Simulation summary

ruthenium rhodium silicide RuRh4Si5 (No. 65); DFT (r2SCAN) (remark: doubtful: it includes the strain energy of another functional's geometry); E_f: -0.49 eV/atom
Ca2ZrS2Se2 (No. 139); PET-MAD-S 1.6 (machine-learned potential); cell volume per atom: 25.9 A^3/atom
Cu2CdSnSeTe3 (No. 1); MACE-MPA-0 (machine-learned potential); cell volume per atom: 29.8 A^3/atom
Ta2Cu3 intermetallic (No. 139); DFT (LDA); calculated energy gap: 0.00 eV
Sc2Zn intermetallic (No. 139), in the Sc2Ag lattice; DFT (r2SCAN); nearest-neighbor distance averaged over all atoms: 2.915 Å; average of the 12 shortest interatomic distances from the Zn site: 3.050 Å
rhombohedral LaAlO3 (No. 167), -1% biaxial strain parallel to (10-10); DFT (r2SCAN); cell volume per atom: 10.7 A^3/atom [observed: unstrained LaAlO3 (R-3c): volume 11.05 Å³/atom (diffraction)]
Ca3SiO (No. 74), +2% [100] uniaxial strain, lateral dimensions fixed; MS-B86bl; energy relative to the unstrained structure: 3.236 meV per atom; axial stress under uniaxial loading (tensile positive): 2.400 GPa
PtZn8 intermetallic (No. 139), in the PtPd8 lattice; DFT-PBEsol; average DOS within approximately ±0.2 eV of the Fermi level: 0.295 states/eV per atom